{"formula": "Zn₂Pb₃S₃Se₂", "sg": "R3m", "xc": "PBEsol", "hole mass (harmonic mean over directions) [m_e]": 0.649}
{"formula": "InNi₂La₂", "sg": "P4/mbm", "xc": "MACE-MPA-0 (machine-learned potential)", "volume [Å³/atom]": 23}
{"formula": "orthorhombic GeS", "sg": "Pnma", "xc": "GW (G₀W₀@PBE)", "theoretical smallest direct gap [eV]": 1.518, "experiment": "smallest direct gap = 1.59 eV (single crystal, 295 K, photoreflectance)"}
{"formula": "AlCuO₂", "sg": "P3m1", "xc": "MACE-MPA-0 (machine-learned potential)", "elastic constant C44 [GPa]": 24.67}
{"formula": "w-BN", "sg": "P63mc", "case": "+1% uniaxial strain along [11-20]", "xc": "non-SCC DFTB (tight binding)", "energy relative to the unstrained cell [meV/atom]": 1.306, "uniaxial stress, positive in tension [GPa]": 6.464}
{"formula": "MnCuNaF₆", "sg": "P4₂nm", "xc": "PBE+U", "formation energy [eV/atom]": -2.5}
{"formula": "GaCu₂ScO₄", "sg": "P3̄m1", "xc": "r2SCAN", "remark": "without LO-TO splitting", "highest zone-center phonon [cm-1]": 753}
{"formula": "8H-ZnS", "xc": "BLYP+D3", "theoretical band gap [eV]": 2.3, "experiment": "band gap = 3.83 eV (8H)"}
{"formula": "Al₂NiTi₃Hf₃", "sg": "Amm2", "xc": "MACE-MPA-0 (machine-learned potential)", "formation energy [eV/atom]": -0.3}
{"formula": "MoVN₂", "sg": "P4/mmm", "xc": "PBE", "remark": "doubtful", "mean Fermi velocity [10⁵ m/s]": 3.854}
{"formula": "In2AsP", "sg": "P-4m2", "xc": "r2SCAN0+D4", "theoretical smallest direct gap [eV]": 1.470}
{"formula": "PtMnS₂", "sg": "C2/m", "xc": "PET-OMat-S (machine-learned potential)", "elastic Debye temperature [K]": 213.1}
{"formula": "CuAgY₂Cl₈", "sg": "P4̄", "xc": "PBEsol", "theoretical smallest direct gap [eV]": 2.973}
{"formula": "ZrAl₂BaO₆", "sg": "R32", "xc": "PBEsol", "electron effective mass [m_e]": 1.30}
{"formula": "TaZrN", "sg": "P4/nmm", "xc": "PBEsol", "formation energy [eV/atom]": -0.9}
{"formula": "Ge₃Si₅", "sg": "Pmm2", "case": "+1.5% (001) biaxial strain", "xc": "SevenNet-0 (machine-learned potential)", "energy relative to the unstrained cell [meV/atom]": 3.627, "mean in-plane stress, positive in tension [GPa]": 1.784}
{"formula": "SnCuAg₂", "sg": "Pmm2", "case": "at a pressure of 15 GPa", "xc": "PBE", "longest distance from Ag to its first shell of neighbours [Å]": 2.906, "change in volume [%]": -11.70}
{"formula": "WMo₃S₈", "sg": "Imm2", "case": "-1% (010) biaxial strain", "xc": "rev-vdW-DF2", "energy relative to the unstrained cell [meV/atom]": 3.366, "mean in-plane stress, positive in tension [GPa]": -2.867}
{"formula": "VTaN₂", "sg": "P6̄", "case": "+1.5% [11̄00] uniaxial strain", "xc": "r2SCAN", "volume [Å³/atom]": 10}
{"formula": "CuNa₃I₄", "sg": "P4̄3m", "xc": "PBE", "remark": "without LO-TO splitting", "highest zone-center phonon [cm-1]": 154}
{"formula": "Al₂Mo", "sg": "I4/mmm", "xc": "PBE", "remark": "without LO-TO splitting", "highest zone-center phonon [cm-1]": 308}
{"formula": "fluorite-type NiSi₂", "case": "-2.25% [110] uniaxial strain", "xc": "GFN1-xTB (tight binding)", "volume [Å³/atom]": 15, "experiment": "unstrained NiSi2 (Fm-3m): volume = 13.17 Å³/atom (diffraction)"}
{"formula": "Al₂Ga₃PAs₄", "sg": "R3m", "case": "+1% [0001] uniaxial strain", "xc": "GFN1-xTB (tight binding)", "volume [Å³/atom]": 23}
{"formula": "LuGaO₃", "sg": "R3", "xc": "MACE-MPA-0 (machine-learned potential)", "shear modulus (Hill average) [GPa]": 63.65, "Young's modulus (Hill average) [GPa]": 165.1, "elastic constant C11 [GPa]": 289.5, "elastic constant C12 [GPa]": 114.5, "elastic constant C13 [GPa]": 63.68, "elastic constant C33 [GPa]": 194.8}
{"formula": "AgZrGe", "sg": "I4/mmm", "case": "-0.5% [110] uniaxial strain", "xc": "PBEsol", "volume [Å³/atom]": 18}
{"formula": "Sn₃Au", "sg": "Pm3̄m", "xc": "AM05", "theoretical band gap [eV]": 0.0}
{"formula": "PbSi7C8", "sg": "P3m1", "xc": "AM05", "remark": "doubtful: it includes the strain energy of another functional's geometry", "formation energy [eV/atom]": 0.1}
{"formula": "PbTe", "sg": "Cmcm", "xc": "WC", "theoretical band gap [eV]": 0.0, "experiment": "PbTe (phase not stated): band gap = 0.3 eV (298 K, from conductivity slope or optical absorption edge, not stated which)"}
{"formula": "Ni₃RuTi₄Si₄", "sg": "Pm", "xc": "optB86b-vdW", "remark": "doubtful: it includes the strain energy of another functional's geometry", "formation energy [eV/atom]": -0.8}
{"formula": "La4N3F3", "sg": "P2/m", "xc": "LDA", "hole mass (harmonic mean over directions) [m_e]": 1.583}
{"formula": "zincblende CdTe", "sg": "F4̄3m", "xc": "PBEsol", "remark": "doubtful", "mean electronic relative permittivity": 9.521, "experiment": "electronic permittivity = 7.13"}
{"formula": "Zr₂BiLiO₆", "sg": "P4/mmm", "xc": "SevenNet-0+D3(BJ) (machine-learned potential)", "remark": "without LO-TO splitting", "highest zone-center phonon [cm-1]": 770}